Simulation summary

Within PET-OMAD-S (machine-learned potential), hexagonal LaCl3 (space group No. 176) (remark: without LO-TO splitting) is found to have a maximum zone-center phonon frequency (no LO-TO splitting) of 211 cm⁻¹. In the lab, it shows a highest zone-centre phonon of 217 cm⁻¹ (Raman scattering).

NbZr2CN2 (space group No. 107) was studied in PBEsol (remark: without LO-TO splitting), where its maximum zone-center phonon frequency (no LO-TO splitting) equals 605 cm⁻¹.

Nb2TaHfN4 (space group No. 99) was studied in PBEsol (remark: without LO-TO splitting), where its maximum zone-center phonon frequency (no LO-TO splitting) equals 587 cm⁻¹.

Within PBEsol, cubic BiK3 (space group No. 225) (at 1.5 GPa) (remark: without LO-TO splitting) is found to have a maximum zone-center phonon frequency (no LO-TO splitting) of 124 cm⁻¹.

B2NP (space group P3m1) (at 3 GPa) was studied in PBEsol (remark: without LO-TO splitting), where its maximum zone-center phonon frequency (no LO-TO splitting) equals 974 cm⁻¹.

Within PET-OMAD-S (machine-learned potential), ordered Cd0.75Zn0.25S (space group No. 115) (remark: without LO-TO splitting) is found to have a maximum zone-center phonon frequency (no LO-TO splitting) of 300 cm⁻¹.

Within PBEsol, vacancy-ordered double perovskite Cs2TeI6 (at 1.5 GPa) (remark: without LO-TO splitting) is found to have a maximum zone-center phonon frequency (no LO-TO splitting) of 172 cm⁻¹.

CsCl-type AlRu was studied in PBE (remark: without LO-TO splitting), where its maximum zone-center phonon frequency (no LO-TO splitting) equals 314 cm⁻¹.

PdWSi (space group No. 216) was studied in PET-OMat-S (machine-learned potential) (remark: without LO-TO splitting), where its maximum zone-center phonon frequency (no LO-TO splitting) equals 215 cm⁻¹.

Within PET-OMat-S (machine-learned potential), hexagonal MoP (+4.5% biaxial strain in the (10-10) plane) (remark: without LO-TO splitting) is found to have a maximum zone-center phonon frequency (no LO-TO splitting) of 357 cm⁻¹. When unstrained MoP (P-6m2) is measured, the highest zone-centre phonon is 409 cm⁻¹ (single crystal, Raman at room temperature).

AlB2-type NbB2 (at 6 GPa) was studied in PET-OMAD-S (machine-learned potential) (remark: without LO-TO splitting), where its maximum zone-center phonon frequency (no LO-TO splitting) equals 790 cm⁻¹.

Within PET-OMat-S (machine-learned potential), HfW3Al2C2 (space group P3m1) (remark: without LO-TO splitting) is found to have a maximum zone-center phonon frequency (no LO-TO splitting) of 657 cm⁻¹.

SnHfC2 (space group No. 115) was studied in PBEsol (remark: without LO-TO splitting), where its maximum zone-center phonon frequency (no LO-TO splitting) equals 669 cm⁻¹.

Within PET-OMat-S (machine-learned potential), AlGa2PSb2 (space group No. 119) (remark: without LO-TO splitting) is found to have a maximum zone-center phonon frequency (no LO-TO splitting) of 339 cm⁻¹.

Heusler AlCu2Sc was studied in PET-OMAD-S (machine-learned potential) (remark: without LO-TO splitting), where its maximum zone-center phonon frequency (no LO-TO splitting) equals 281 cm⁻¹.

wurtzite BP (space group P63mc) (-1% biaxial strain in the (0001) plane) was studied in PET-OMAD-S (machine-learned potential) (remark: without LO-TO splitting), where its maximum zone-center phonon frequency (no LO-TO splitting) equals 806 cm⁻¹. Measurements on unstrained BP (zinc blende, F-43m) find a highest zone-centre phonon of 794 cm⁻¹ (300 K, Raman scattering).